PET-OMat-S (machine-learned potential) predicts that CeCu2Si2 (space group I4/mmm) has a volume of 16.3 Å³/atom. In experiments on it, the volume is 16.59 Å³/atom (198 K, diffraction).